DFT results

Calculations on K3Cr2P3S12 [No. 14] with BEEF-vdW (remark: it relaxed far from the starting structure) yield a spin moment of chromium of 2.73 μ_B.

Calculations on szomolnokite (FeSO4·H2O) with MS2 yield a K0 of 49 GPa. Experiment gives FeSO4·H2O (C2/c) a bulk modulus of 45 GPa (high-pressure diffraction).